{"formula": "SrTa2O6", "sg": "Pnma", "xc": "PBE+D3", "a-axis lattice constant [angstrom]": 11.079, "lattice parameter b [angstrom]": 7.653, "c lattice constant [angstrom]": 5.623, "experiment": "a = 11.013, b = 7.632, c = 5.621 Å (diffraction, on the paper's own axes)"}
{"formula": "tetragonal Tl2TeBr6", "sg": "#128", "xc": "LDA", "a-axis lattice constant [angstrom]": 7.046, "c lattice constant [angstrom]": 10.810, "experiment": "a = 7.468, c = 10.682 Å (diffraction)"}
{"formula": "rhombohedral CsGeCl3", "sg": "#160", "xc": "HSE06", "a-axis lattice constant [angstrom]": 7.806, "c lattice constant [angstrom]": 9.665}
{"formula": "cubic Li2Pd3B", "sg": "#212", "xc": "rev-vdW-DF2", "a-axis lattice constant [angstrom]": 6.783, "experiment": "a = 6.753 Å"}
{"formula": "orthorhombic LaRh", "sg": "#63", "xc": "revPBE", "a-axis lattice constant [angstrom]": 4.021, "lattice parameter b [angstrom]": 11.514, "c lattice constant [angstrom]": 4.223}
{"formula": "orthorhombic BaI2", "xc": "r2SCAN", "a-axis lattice constant [angstrom]": 8.978, "lattice parameter b [angstrom]": 5.362, "experiment": "a = 8.922, b = 5.304, c = 10.695 Å (quoted from Brackett et al., on the paper's own axes)"}
{"formula": "alpha-Ta5Si3", "sg": "I4/mcm", "xc": "r2SCAN-L", "a-axis lattice constant [angstrom]": 6.535, "c lattice constant [angstrom]": 11.896, "experiment": "a = 9.88, c = 5.06 Å (β, W5Si3 type)"}
{"formula": "rock salt KI", "xc": "rVV10", "a-axis lattice constant [angstrom]": 7.011, "experiment": "a = 7.05 Å (298 K)"}
{"formula": "RbTbSe2", "sg": "R-3m", "xc": "LAK", "a-axis lattice constant [angstrom]": 4.280, "c lattice constant [angstrom]": 23.848, "experiment": "a = 4.22, c = 23.631 Å (153 K, X-ray diffraction)"}
{"formula": "rock salt ThS", "xc": "PBE", "a-axis lattice constant [angstrom]": 5.718, "experiment": "a = 5.68 Å (rock-salt)"}
{"formula": "hexagonal RbSc(SeO3)2", "sg": "#186", "xc": "optB86b-vdW", "a-axis lattice constant [angstrom]": 5.659, "c lattice constant [angstrom]": 11.824, "experiment": "a = 5.593, c = 12.233 Å (298 K, diffraction)"}
{"formula": "chalcopyrite-type ZnSnP2", "xc": "r2SCAN", "a-axis lattice constant [angstrom]": 5.650, "c lattice constant [angstrom]": 11.323, "experiment": "a = 5.65, c = 11.3 Å (chalcopyrite, 298 K)"}
{"formula": "LiI", "sg": "Fm-3m", "xc": "BEEF-vdW", "a-axis lattice constant [angstrom]": 6.046, "experiment": "a = 6 Å (rock salt, X-ray diffraction)"}
{"formula": "monoclinic SrGa2O4", "sg": "#14", "xc": "r2SCANh", "a-axis lattice constant [angstrom]": 8.371, "lattice parameter b [angstrom]": 8.973, "c lattice constant [angstrom]": 10.666, "interaxial angle β [deg]": 94.01}
{"formula": "D024 ZrPd3", "xc": "r2SCAN", "a-axis lattice constant [angstrom]": 5.646, "c lattice constant [angstrom]": 9.279, "experiment": "a = 5.612, c = 9.232 Å (D0_24)"}
{"formula": "cubic Sr(NO3)2", "sg": "#205", "xc": "r2SCAN+rVV10", "a-axis lattice constant [angstrom]": 7.698, "experiment": "a = 7.781 Å (diffraction)"}
{"formula": "spinel CuRh2S4", "sg": "Fd-3m", "xc": "r2SCAN", "a-axis lattice constant [angstrom]": 9.806, "experiment": "a = 9.79 Å (spinel)"}
{"formula": "orthorhombic BaBr2", "sg": "#62", "xc": "RPBE", "a-axis lattice constant [angstrom]": 8.532, "lattice parameter b [angstrom]": 5.276, "c lattice constant [angstrom]": 10.440, "experiment": "a = 8.276, b = 4.956, c = 9.919 Å (quoted from Brackett et al., on the paper's own axes)"}
{"formula": "ZnAl2O4 spinel", "sg": "#227", "xc": "PBE+D3", "a-axis lattice constant [angstrom]": 8.118, "experiment": "a = 8.1 Å (H1_1 (spinel type), diffraction)"}
{"formula": "orthorhombic HfAu3", "sg": "#59", "xc": "HSEsol", "a-axis lattice constant [angstrom]": 4.802, "lattice parameter b [angstrom]": 5.973, "c lattice constant [angstrom]": 4.877}
{"formula": "monoclinic KCu4AsS4", "sg": "#4", "xc": "revTPSS", "a-axis lattice constant [angstrom]": 6.491, "lattice parameter b [angstrom]": 6.266, "c lattice constant [angstrom]": 9.580, "interaxial angle β [deg]": 103.00}
{"formula": "wurtzite CdS", "sg": "#186", "xc": "r2SCAN+D3", "a-axis lattice constant [angstrom]": 4.144, "c lattice constant [angstrom]": 6.728, "experiment": "a = 4.135 Å (300 K)"}
{"formula": "tetragonal LuNi2B2C", "sg": "#139", "xc": "revPBE+D3", "a-axis lattice constant [angstrom]": 3.428, "c lattice constant [angstrom]": 10.451, "experiment": "a = 3.472 Å (298 K)"}
{"formula": "weissbergite (TlSbS2)", "sg": "#2", "xc": "B3LYP", "remark": "it relaxed far from the starting structure", "a-axis lattice constant [angstrom]": 6.559, "lattice parameter b [angstrom]": 7.592, "c lattice constant [angstrom]": 12.351, "interaxial angle alpha [deg]": 104.82, "interaxial angle β [deg]": 95.31, "γ [deg]": 112.14, "experiment": "a = 6.123, b = 6.293, c = 11.838 Å (on the paper's own axes)"}
{"formula": "bismutocolumbite (BiNbO4)", "xc": "r2SCAN+rVV10", "a-axis lattice constant [angstrom]": 5.677, "lattice parameter b [angstrom]": 11.664, "c lattice constant [angstrom]": 4.988, "experiment": "a = 5.683, b = 11.717, c = 4.985 Å (diffraction, on the paper's own axes)"}
{"formula": "monoclinic CuHg(SeO3)2", "sg": "#14", "xc": "PBE", "remark": "it relaxed far from the starting structure", "a-axis lattice constant [angstrom]": 7.533, "lattice parameter b [angstrom]": 11.966, "c lattice constant [angstrom]": 8.042, "interaxial angle β [deg]": 98.61}
{"formula": "orthorhombic KV2O4(IO3)3", "sg": "#46", "xc": "BEEF-vdW", "a-axis lattice constant [angstrom]": 13.941, "lattice parameter b [angstrom]": 10.720, "c lattice constant [angstrom]": 8.369, "experiment": "a = 14.136, b = 10.201, c = 8.064 Å (293 K, diffraction, on the paper's own axes)"}
{"formula": "monoclinic Li2In2SiS6", "sg": "#9", "xc": "PBEsol", "a-axis lattice constant [angstrom]": 12.050, "lattice parameter b [angstrom]": 6.999, "c lattice constant [angstrom]": 12.026, "interaxial angle β [deg]": 110.33, "experiment": "a = 12.074, b = 7.022, c = 12.08 Å (single crystal, 296 K, single-crystal diffraction, on the paper's own axes)"}
{"formula": "kyawthuite (BiSbO4)", "xc": "LDA", "a-axis lattice constant [angstrom]": 11.890, "lattice parameter b [angstrom]": 4.896, "c lattice constant [angstrom]": 5.421, "interaxial angle β [deg]": 106.34, "experiment": "b = 4.889 Å (powder XRD, on the paper's own axes)"}
{"formula": "C15 ScIr2", "sg": "#227", "xc": "revPBE", "a-axis lattice constant [angstrom]": 7.432, "experiment": "a = 7.348 Å (C15)"}
{"formula": "cubic CeB6", "sg": "#221", "xc": "r2SCAN0", "a-axis lattice constant [angstrom]": 4.125, "experiment": "a = 4.14 Å (CaB6 type (D21))"}
{"formula": "rock-salt RbH", "sg": "Fm-3m", "xc": "MS2", "a-axis lattice constant [angstrom]": 5.973, "experiment": "a = 6.04 Å (NaCl type (B1))"}